KCaSb (Pnma, orthorhombic) was studied in r2SCANh, where its calculated minimum direct band gap equals 2.61 eV, its mass density equals 3.08 g/cc and its energy above the lowest-energy combination of other phases equals -70 meV per atom. AlB2-type MnB2 (P6/mmm) was studied in GGA-PBE, where its largest site-resolved magnetic moment equals 2.22 Bohr magnetons, its μ0M equals 0.00 T, its absolute DOS spin polarization at EF equals 0.0 % and its E(lowest non-FM order) − E(FM) equals -64 meV per magnetic atom. In the lab, it shows an ordered moment of 2.6 μB (for Mn, 77 K) and a saturation moment per atom of 0.19 μB (per Mn atom, corrected for Mn3B4 impurity). Within r²SCAN, BaHgO2 (P63/mmc, hexagonal) is found to have a cell volume per atom of 23.1 Å³/atom. Experimentally, BaHgO2 (P6322) has a volume of 20.59 Å³/atom (diffraction). Rb2AgTaS4 (Fddd, orthorhombic) was studied in HSE, where its calculated band-gap energy equals 3.50 eV.